compound; symmetry; system; experiment; functional; remark; volume [Å³/atom]
VMoO5; I4mm; -; VMoO5 (P4/n): volume 13.30 Å³/atom (diffraction); DFT (r2SCAN); -; 16.4
PdCa4O6; R-3c; -1.2% biaxial strain in the (0001) plane; -; PET-MAD-S 1.6 (machine-learned potential); -; 12.4
SnGe3O8; C2/m; +0.5% uniaxial strain along [001]; -; DFT (LDA); doubtful: the cell may not be fully relaxed; 9.8
CuNaO; I4/mmm; -; volume 15.27 Å³/atom (diffraction); LDA+U; -; 14.2
PbSiAs2; R3m; -; -; PBE+D3(BJ); -; 28.3
InPt2As; Pmn2_1; -; -; DFT (LDA); -; 17.5
ZnGaInO4; R3m; +1.6% biaxial strain in the (0001) plane; -; DFT (PBE); -; 12.3
alpha-Ga2O3; R-3c; -; Ga2O3 (C2/m): volume 10.44 Å³/atom (273 K, diffraction); DFT (LDA); -; 9.6
V3B4; Immm; -1% biaxial strain in the (010) plane; unstrained V3B4 (Immm): volume 8.52 Å³/atom (diffraction); PET-MAD-S 1.6 (machine-learned potential); -; 8.3
In3GaP4; Cm; -0.5% uniaxial strain along [001]; -; DFT (r2SCAN); -; 24.2
AlGaIn3Sb5; Cm; +0.5% uniaxial strain along [100]; -; PET-MAD-S 1.6+D3(BJ) (machine-learned potential); -; 32.1
Rh4FeCrGe2; R-3m; -; -; PET-OMat-S (machine-learned potential); -; 14.0